Simulation summary

We ran PBE on the (100) surface of ZrO2 [Pca21] (8.0 Å film) and found that its ionization energy is 7.1 eV.

When the (001) surface of SnOS [P213] (8.6 Å film) is calculated with HSEsol, the ionization energy is 6.7 eV.

When palladium monosilicide (PdSi) [P4/nmm, tetragonal] is calculated with SevenNet-0 (machine-learned potential), the volume is 14 Å³ per atom. Experimentally, PdSi (Pnma) has a volume of 14.65 Å³/atom (diffraction).

We ran PBEsol on Al₄PAs₂Sb [Cm, monoclinic] and found that its ΔEf is -0.4 eV atom⁻¹.